orthorhombic ordered AlP0.25As0.75 (space group Pmm2) by r²SCAN → K0 80 GPa
β-Y2Si2O7 by CHGNet 0.3.0 (machine-learned potential) → K0 135 GPa [observed: Y2Si2O7 (γ, P21/c): bulk modulus 112 GPa (ceramic)]
cubic BeSc3PS4 (space group P-43m) by GGA-PBE → K0 81 GPa
beta-GeTe by r²SCAN → K0 52 GPa [observed: GeTe (R3m): bulk modulus 36.7 GPa (resonant ultrasound spectroscopy at room temperature)]
wurtzite CdO by CHGNet 0.3.0 (machine-learned potential) → K0 93 GPa [observed: CdO (Fm-3m): bulk modulus 140 GPa]
monoclinic Cd2HfSnO6 (space group C2/m) by LDA → K0 200 GPa
rhombohedral ordered Sc0.5In0.5N (space group R-3m) by GGA-PBEsol → K0 196 GPa
rhombohedral HfZr4CN4 (space group R3m) by PET-MAD-S 1.6 (machine-learned potential) → K0 208 GPa
rock-salt SnS (space group Fm-3m) by GGA-PBEsol → K0 61 GPa [observed: SnS (Pnma): bulk modulus 38.68 GPa (polycrystal, 97% dense, ultrasonic speeds)]
HgGeSeTe (space group P4/mmm) by PET-OMat-S (machine-learned potential) → K0 53 GPa
tetragonal RuCo2Ni2Si10 (space group I4mm) by SevenNet-0 (machine-learned potential) → K0 152 GPa
tetragonal ordered Ge0.75Si0.25 (space group P-4m2) by PET-OMAD-S (machine-learned potential) → K0 70 GPa
Cd4HgSe5 (space group I-4) by Stillinger-Weber (force field) → K0 53 GPa
monoclinic LiAg3Cl4 (space group C2/m) by MACE-MPA-0 (machine-learned potential) → K0 34 GPa
orthorhombic Fe2PtNi (space group Pmmm) by EAM (force field) → K0 167 GPa
orthorhombic ordered WGe0.6Si1.4 (space group Fmm2) by PET-MAD-S 1.6 (machine-learned potential) → K0 192 GPa